Computed values

| compound | symmetry | case | theory | remark | average volume per atom [A^3/atom] | experiment |
|---|---|---|---|---|---|---|
| Sr2Hf2O5Te | #97 | at 2 GPa | DFT-PBEsol | - | 16.1 | - |
| ZrTaNb2N4 | #156 | -2.4% biaxial strain in the (0001) plane | DFT-r2SCAN | - | 10.6 | - |
| Mo3SnS8 | P-6m2 | -0.5% biaxial strain in the (0001) plane | r2SCAN+D3(BJ) | - | 18.8 | - |
| L12 Fe3Pd | - | - | DFT (LDA) | doubtful | 11.3 | volume = 13.91 Å³/atom (diffraction) |
| YInB2N4 | Cm | at 10 GPa | r2SCAN+rVV10 | - | 10.1 | - |
| cubic ZrO2 | #225 | - | DFT-PBEsol | - | 10.8 | volume = 11.34 Å³/atom (diffraction) |
| MnVN2 | #166 | -2% uniaxial strain along [11-20] | MACE-MPA-0 (machine-learned potential) | - | 8.3 | - |
| scheelite SrWO4 | I41/a | - | DFT-PBEsol | - | 14.5 | - |
| HgZnS2 | #156 | - | DFT (LDA) | - | 21.3 | - |
| ZrI4 | #15 | -0.75% biaxial strain in the (001) plane | PBE+D3(BJ) | - | 38.8 | - |
| AuBr | #138 | +1.6% biaxial strain in the (001) plane | PBE+D3(BJ) | - | 27.6 | unstrained AuBr (P42/ncm): volume = 28.02 Å³/atom (diffraction) |
| SnC2O6 | #5 | - | DFT-PBEsol | - | 9.9 | - |
| YErV2O8 | #82 | -1.5% biaxial strain in the (001) plane | MACE-MPA-0+D3(BJ) (machine-learned potential) | - | 11.8 | - |
| Ca2TiSiO6 | #225 | +1.5% biaxial strain in the (001) plane | rigid-ion Morse (force field) | - | 10.6 | unstrained Ca2TiSiO6 (Fm-3m): volume = 10.17 Å³/atom (diffraction) |
| InGaO3 | #8 | - | DFT-PBEsol | - | 12.1 | InGaO3 (P63/mmc): volume = 11.42 Å³/atom (diffraction) |
| B2 NiGa | Pm-3m | -3% biaxial strain in the (110) plane | vdW-DF2 | - | 13.6 | unstrained NiGa (Pm-3m): volume = 12.02 Å³/atom (diffraction) |